DFT results

NiSi [P4/mmm], (101) surface, 10.1 Å film
functional: LDA
computed electronic band gap: 0.00 eV
experimental value: bulk NiSi (Pnma): band gap = 0 eV (a metal, no gap)